formula  symmetry  system  functional  volume [Å³ per atom]  measured
InAlN2  R-3m  -  LDA  10.3  -
tetragonal SnTi2Sr3O9  P4/mmm  uniaxial [100] strain of -1.2%  rigid-ion Morse (force field)  12.5  -
ZrTi3O8  Pm  -  rigid-ion Morse (force field)  17.7  -
rhombohedral HfAl2SrO6  R32  at 1.5 GPa  PBE  10.4  -
orthorhombic Zn2CuRhGd2  Pnma  -  PBE+U  19.5  -
trigonal ordered GaSe0.75S0.25  P3m1  -  PBEsol+D3(BJ)  22.5  -
W3MoS4Se4  Pmm2  at 2 GPa  rev-vdW-DF2  18.5  -
YTe  P-6m2  +2.25% biaxial strain in the (0001) plane  PBE  30.3  unstrained YTe (Fm-3m): volume 28.30 Å³/atom (diffraction)
BaSr2Ti3O9  Cmmm  +2% biaxial strain in the (001) plane  MACE-MPA-0 (machine-learned potential)  12.9  -
BaMg2P2  P-3m1  +0.75% biaxial strain in the (0001) plane  optB88-vdW  25.5  -
orthorhombic SnHfO4  Cmmm  (010) in-plane biaxial strain of +1.6%  PET-OMat-S (machine-learned potential)  13.0  -
tetragonal NbTaTiC3  I4mm  (001) in-plane biaxial strain of +0.8%  CHGNet 0.3.0 (machine-learned potential)  11.1  -
hexagonal Ru3LaSi2  P6/mmm  -  PBEsol  16.3  Ru3LaSi2 (P63/m): volume 16.55 Å³/atom (diffraction)
trigonal elemental selenium  P3_121  (0001) in-plane biaxial strain of -1.5%  PBE+D3(BJ)  23.9  unstrained Se (P3221): volume 27.10 Å³/atom (diffraction)
hexagonal Y2OTe2  P-6m2  uniaxial [0001] strain of -1%  AM05  26.7  -
tetragonal Sn2Ru  I4/mcm  -  PBEsol  19.2  volume 19.37 Å³/atom (diffraction)
Sc2Ge2Te5  P-3m1  -0.5% uniaxial strain along [11-20]  rev-vdW-DF2  28.5  -
tetragonal ordered SrZr0.5Hf0.5O3  P4/mcc  -  PBEsol  13.6  -
orthorhombic TaSiC2  Pmm2  -  PBEsol  11.4  -
NbMoCN  P3m1  -1.2% biaxial strain in the (0001) plane  PBE  10.6  -
cubic GaKRb2F6  -  -  PET-OMat-S (machine-learned potential)  18.1  -
PtNi3Ge2Si2  Pm  +3% uniaxial strain along [001]  MACE-MPA-0 (machine-learned potential)  13.8  -
hexagonal close-packed thallium metal  -  at 4.5 GPa  PBE  27.6  Tl (P63/mmc) at ambient pressure: volume 28.04 Å³/atom (5 K, diffraction)
rhombohedral HgCdAsI  R3m  (11-20) in-plane biaxial strain of +0.75%  PBE  35.6  -